| Compound | Space group | Case | Theory | Remark | Result | measured |
|---|---|---|---|---|---|---|
| Sn2Cu5Te7 | C2, monoclinic | -2% uniaxial strain parallel to [001] | GGA-PBEsol | - | atomic volume 27.2 Å³/atom | - |
| TiReS4 | P-6m2, hexagonal | - | rev-vdW-DF2 | - | volumetric mass density 5.500 g cm⁻³; mean nearest-neighbour (NN) spacing 2.415 Å; unit-cell edge length a 3.281 Å; c 11.74 Å; average distance from the Ti site to its 6 nearest neighbors 2.425 Å | - |
| In2Ga2Al3P7 | I-4m2 | - | SevenNet-l3i5 (machine-learned potential) | - | atomic volume 22.4 Å³/atom | - |
| Ti2W2AlC3 | P3m1, trigonal | - | r²SCAN | - | unit-cell edge length a 3.048 Å; c 23.72 Å; volumetric mass density 9.165 g cm⁻³; mean nearest-neighbour (NN) spacing 2.211 Å; d_min(C–first shell) 2.072 Å; maximum first-shell C–neighbour separation r_max 2.221 Å | - |
| K2NiF4-type dicalcium silicate | - | +2% isotropic strain within the (110) plane | vdW-DF-cx | - | effective mass of electrons 0.64 m_0 | - |
| MgScAlO4 | R3m, rhombohedral | +1.6% uniaxial strain parallel to [11-20] | LAK | - | calculated minimum vertical band gap 5.307 eV | - |
| WCSe | - | sheet, strained +3% along both in-plane axes | GGA-PBEsol | - | mean nearest-neighbour (NN) spacing 2.051 Å; z_max − z_min of the atomic positions 3.985 Å; d_min(C–first shell) 2.006 Å; maximum first-shell C–neighbour separation r_max 2.141 Å | - |
| Cd5S3SeTe | Imm2, orthorhombic | - | r²SCAN | - | formation energy -0.72 eV atom⁻¹ | - |
| Ga2InB3P6 | P3m1 | - | rev-vdW-DF2 | - | atomic volume 16.7 Å³/atom | - |
| NbP | P-6m2 | - | rSCAN | doubtful | electronic density of states near the Fermi level (within about 0.2 eV) 0.200 states/eV per atom | - |
| lead bromide | Pnma, orthorhombic | - | rev-vdW-DF2 | - | maximum first-shell Pb–neighbour separation r_max 3.060 Å | - |
| PbSn4Te5 | I4/mmm, tetragonal | +1% uniaxial strain parallel to [100] | PET-MAD-S 1.6 (machine-learned potential) | - | atomic volume 33.2 Å³/atom | - |
| ZrRu3C | Pm-3m, cubic | under 2 GPa | GGA-PBEsol | - | minimum optical phonon frequency ω_min at the Γ point (imaginary modes negative) 166.3 cm-1 | - |
| AuSbO2 | P3m1, trigonal | - | MACE-MPA-0 (machine-learned potential) | without LO-TO splitting | ω_max(Γ) 479 cm-1 | - |
| HfZrSe3Te | - | sheet, strained +1% along both in-plane axes | GGA-PBEsol | - | mean nearest-neighbour (NN) spacing 2.694 Å; z_max − z_min of the atomic positions 3.380 Å; d_min(Hf–first shell) 2.638 Å; maximum first-shell Hf–neighbour separation r_max 2.891 Å | - |
| Mg3Zn4S2Se5 | R3m, rhombohedral | +3.38% shear deformation between [1-100] and [0001] | PBE+D3 | - | calculated energy band gap 1.37 eV | - |
| Cs2MnS2 | Ibam, orthorhombic | -1.5% uniaxial strain parallel to [001] | PET-OMat-S+D3(BJ) (machine-learned potential) | - | ΔE vs. the undeformed cell 1.005 meV atom⁻¹; stress along the uniaxial loading direction (positive for tension) -0.675 GPa | - |
| InGaAlP3 | P3m1 | +0.75% biaxial strain in the (11-20) plane | PET-OMAD-S (machine-learned potential) | - | ΔE vs. the undeformed cell 1.103 meV atom⁻¹; mean in-plane normal stress in the tension-positive convention 1.081 GPa | - |
| rock-salt lithium fluoride | - | - | DFT-LDA | - | calculated energy band gap 9.02 eV | band gap 13.6 eV (NaCl structure) |
| VNbCN | R3m, rhombohedral | -0.8% isotropic strain within the (0001) plane | MACE-MPA-0 (machine-learned potential) | - | ΔE vs. the undeformed cell 1.595 meV atom⁻¹; mean in-plane normal stress in the tension-positive convention -3.186 GPa | - |
| Fe3Co3Pb2C2 | P-4m2 | - | PET-OMat-S (machine-learned potential) | - | bulk modulus K 124 GPa | - |
| Mg6S3Te2Se | P31m, trigonal | +1% equibiaxial strain in (0001), other strain components zero | GGA-PBE | - | calculated minimum vertical band gap 1.934 eV | - |
| TlGaPAs | P3m1, trigonal | - | PET-OMat-S (machine-learned potential) | - | bulk modulus K 51 GPa | - |
| CuAu-ordered Ga2AsSb | P-4m2, tetragonal | - | DFT-LDA | - | atomic volume 24.9 Å³/atom | - |
| Co5Pd3 | C2/m, monoclinic | - | GGA-PBEsol | - | magnetic moment 1.22 Bohr magnetons per atom | - |
| HgZn7S6Se2 | Cm, monoclinic | - | DFT-LDA | - | hole eff. mass (directional harmonic avg.) 0.343 m_0 | - |
| platinum monogermanide | P6_3mc, hexagonal | - | GGA-PBEsol | doubtful: it includes the strain energy of another functional's geometry | formation energy -0.13 eV atom⁻¹ | PtGe (Pnma): formation enthalpy -90.79 kJ/mol (direct synthesis calorimetry) |
| Ti2SiGe3 | C222, orthorhombic | - | revTPSS | doubtful: it includes the strain energy of another functional's geometry | formation energy -0.61 eV atom⁻¹ | - |
| pretulite (scandium phosphate) | - | -0.5% isotropic strain within the (001) plane | GGA-PBEsol | - | minimum optical phonon frequency ω_min at the Γ point (imaginary modes negative) 116.8 cm-1; ε_∞ (isotropic average) 3.851; mean long-wavelength refractive index 1.962; n_e − n_o 0.133 | - |
| TiAg | Pm-3m, cubic | cell parameters taken from LuAg | DFT-LDA | - | electronic density of states near the Fermi level (within about 0.2 eV) 1.424 states/eV per atom; mean carrier speed at the Fermi energy 2.260 10⁵ m/s; electron spin polarization in an energy window around E_F 26.18 %; largest on-site spin moment 0.902 Bohr magnetons | - |
| α-lithium aluminate | R-3m, rhombohedral | +2.4% isotropic strain within the (0001) plane | HSE06@PBE | - | calculated minimum vertical band gap 7.737 eV | - |
| LaNd3Zr4O14 | R-3m, rhombohedral | - | GGA-PBEsol | doubtful: the run may have ended in a false, metastable or unconverged electronic or spin state | largest on-site spin moment 2.840 Bohr magnetons | - |